Simulation summary

Crystal; Space group; System; Functional; Remark; Result; experiment
orthorhombic HfTiGe₂; Pmma; under biaxial strain of -0.75% in the (001) plane; LAK; -; near-Fermi-level density of states (DOS, window half-width ≈ 0.2 eV) 0.418 states/eV per atom; -
ZrSi2N4; P21/m; -; MACE-MPA-0 (machine-learned potential); -; V/N 12.6 Å3/atom; -
tetragonal RuCuAl₄; P4/mmm; -; MACE-MPA-0 (machine-learned potential); -; V/N 16.6 Å3/atom; -
monoclinic HfSi₂O₆; C2/c; -; HSE06 hybrid DFT; -; calculated energy gap 7.32 eV; -
orthorhombic InGaN₂; Pna2₁; -; DFT (PBEsol); doubtful: it includes the strain energy of another functional's geometry; heat of formation -0.46 eV atom⁻¹; -
rhombohedral Zr₅C₂N₃; R-3m; -; DFT (PBEsol); doubtful; near-Fermi-level density of states (DOS, window half-width ≈ 0.2 eV) 0.250 states/eV per atom; -
rhombohedral FePd; R-3m; -; MEAM (force field); without LO-TO splitting; highest optical phonon frequency at Γ 172 cm⁻¹; -
tetragonal HfZrO₄; P-4m2; -; WC; -; average electron effective mass 0.87 m_0; -
wurtzite SiGe; P6₃mc; -; PET-OMat-S (machine-learned potential); -; energy per atom referenced to the I-4m2 structure 12.48 meV/atom; -
NaTlI2; P4/mmm; -; MACE-MPA-0 (machine-learned potential); without LO-TO splitting; highest optical phonon frequency at Γ 117 cm⁻¹; -
trigonal GaAlAs₂; P3m1; -; DFT (PBE); -; calculated smallest valence-to-conduction band gap at the same k-point 0.753 eV; -
hexagonal MoReSe₄; P-6m2; -; r2SCAN+rVV10; -; "near-Fermi-level density of states (DOS, window half-width ≈ 0.2 eV) 0.372 states/eV per atom; spin polarisation near the Fermi level 78.83 %; highest spin moment of any atom 0.921 Bohr magnetons"; -
monoclinic Si₅GeN₈; Pm; +2.4% strain along [010], no Poisson relaxation; DFT-LDA; -; average electron effective mass 0.50 m_0; -
hexagonal CoAl₃; P-6m2; -; PET-OMat-S (machine-learned potential); without LO-TO splitting; highest optical phonon frequency at Γ 352 cm⁻¹; -
w-BN; P6₃mc; +2.4% strain along [1-100], no Poisson relaxation; GFN1-xTB (tight binding); -; "hole conductivity effective mass (directional harmonic mean) 0.993 m_0; ΔE vs. the undeformed cell 9.209 meV/atom; uniaxial stress (+ tensile, − compressive) 20.38 GPa"; -
TaP; I41md; -0.8% uniaxial strain along [100]; rSCAN; -; calculated energy gap 0.00 eV; unstrained TaP (I41md): band gap = 0 eV (metallic, no gap)
orthorhombic Er₂FeBC; Pnma; -; DFT (PBE); -; V/N 15.5 Å3/atom; -
orthorhombic Pb₂TiRuO₆; Pmm2; +1.6% (001) biaxial strain, out-of-plane dimension fixed; MACE-MPA-0 (machine-learned potential); -; "ΔE vs. the undeformed cell 5.374 meV/atom; mean in-plane stress (negative in compression) 3.978 GPa"; -
tetragonal Sr₂PbSnO₆; I4/m; under 6 GPa; GLLB-SC; -; calculated energy gap 2.44 eV; -
Pb2Hg3S5; I-4m2; -; PET-MAD-S 1.6 (machine-learned potential); -; lowest zone-centre optic mode frequency (negative when imaginary) -48.32 cm⁻¹; -
SbVSe4; -; sheet; DFT (PBEsol); not the ground state; magnetization M 0.14 μB/atom; -
In4Se3S; P3m1; -; r2SCAN+D3(BJ); -; "hole conductivity effective mass (directional harmonic mean) 0.260 m_0; Voigt–Reuss–Hill shear modulus 15.25 GPa; polycrystalline Young's modulus (Hill) 38.67 GPa; elastic stiffness coefficient c11 71.91 GPa; elastic stiffness coefficient c12 23.94 GPa"; -
monoclinic AlScInN₃; C2/c; ordering with C2 symmetry, 71% of pairs unlike; PET-OMat-S (machine-learned potential); -; "Voigt–Reuss–Hill shear modulus 119.4 GPa; polycrystalline Young's modulus (Hill) 298.0 GPa; max. Γ phonon freq. (computed cell) 638.0 cm⁻¹; energy difference ΔE with respect to the Imm2 ordered configuration -5.405 meV/atom"; -
cubic GaP; -; -; GFN1-xTB (tight binding); -; "H_V (empirical estimate) 5.985 GPa; polycrystalline longitudinal sound velocity 5.719 km s⁻¹; aggregate shear-wave velocity V_S 3.268 km s⁻¹; Debye temperature (elastic) 382.8 K"; Knoop hardness = 945 kgf/mm² (300 K), longitudinal speed of sound = 6.32 km/s (298 K), transverse speed of sound = 3.75 km/s, Debye temperature = 460 K (cubic)
monoclinic MgZn₄CdO₆; C2; -; PBE0@PBE; -; calculated smallest valence-to-conduction band gap at the same k-point 3.154 eV; -
orthorhombic WIrO₄; Pmmm; uniaxial strain ∥ [100]: +0.5%; vdW-DF-cx; -; near-Fermi-level density of states (DOS, window half-width ≈ 0.4 eV) 0.476 states/eV per atom; -
orthorhombic Ca2Si; Pnma; -; DFT (PBEsol); -; lowest zone-centre optic mode frequency (negative when imaginary) 94.73 cm⁻¹; -
rhombohedral BaAl₂SnO₆; R32; -; DFT (PBE); -; calculated smallest valence-to-conduction band gap at the same k-point 0.388 eV; -
orthorhombic Ta₂O₅; Pmmn; uniaxial strain ∥ [001]: -0.5%; DFT (PBE); -; calculated energy gap 2.23 eV; unstrained Ta2O5 (Amm2): band gap = 4.0 eV (powder, diffuse reflectance)
Al6PAs2Sb3; P3m1; +0.75% biaxial strain in the (0001) plane; PET-OMat-S (machine-learned potential); -; "ΔE vs. the undeformed cell 1.111 meV/atom; mean in-plane stress (negative in compression) 0.895 GPa"; -
monoclinic Sc₂Ga₃BN₆; Cm; -; DFT (PBE); -; average electron effective mass 0.31 m_0; -
orthorhombic HfZrTiN₃; Imm2; uniaxial strain ∥ [100]: +0.75%; SevenNet-l3i5 (machine-learned potential); -; V/N 11.3 Å3/atom; -